1. MoFe2Pt3 (P4/mmm, No. 123): HSEsol net spin moment 1.24 μB per atom
2. ErNiAl (P-62m, No. 189): BEEF-vdW net spin moment 0.85 μB per atom; vs measured: saturation moment per atom 2.47 μB (Fe2P type, extrapolated from fields up to 20 kOe)
3. MgZn2-type TiZn2(10-10) slab, 8.6 Å film: HSE06 net spin moment 0.50 μB per atom
4. MnNi3Ga, (110) surface slab, about 8 Å thick (on the ordered crystal's own axes): PBEsol net spin moment 0.78 μB per atom
5. L12-ordered CoNi3: LDA net spin moment 0.88 μB per atom; vs measured: CoNi3 (alloy, Fm-3m): saturation moment per atom 0.9625 μB (magnetic induction)
6. copper(II) tantalate (CuTa2O6) (P-1, No. 2), (100) face, 3.6 Å film: LDA+U (remark: not the ground state) net spin moment 0.11 μB per atom
7. Mn3P (I-4, No. 82): HSE06 net spin moment 2.27 μB per atom
8. UCuGa(10-10) slab (P63/mmc, No. 194), 11.9 Å film: LDA net spin moment 0.70 μB per atom
9. Fe2Ir5Ni2, (001) film, about 11 Å thick (on the ordered crystal's own axes), with Cu for the outermost Fe: PBEsol net spin moment 0.32 μB per atom
10. U2RuC2 (I4/mmm, No. 139): PBEsol net spin moment 0.08 μB per atom
11. NpOs2Si2(100) slab (I4/mmm, No. 139), 4.1 Å film: LDA net spin moment 0.41 μB per atom
12. W2Cr (I4/mmm), (100) surface, 7.6 Å film: r2SCAN net spin moment 0.46 μB per atom
13. 2H-vanadium diselenide, 2D sheet, 3 layers: rVV10 net spin moment 0.32 μB per atom
14. CrPd2Au (P4/mmm, No. 123): HISS (remark: doubtful: the run may have ended in a false, metastable or unconverged electronic or spin state) net spin moment 1.08 μB per atom
15. MgVN2 (R-3m), (10-10) surface, 4.2 Å film: HSE06 net spin moment 0.05 μB per atom
16. MoCo5Pt6 (Immm), (001) surface, 17.0 Å film: PBEsol net spin moment 0.75 μB per atom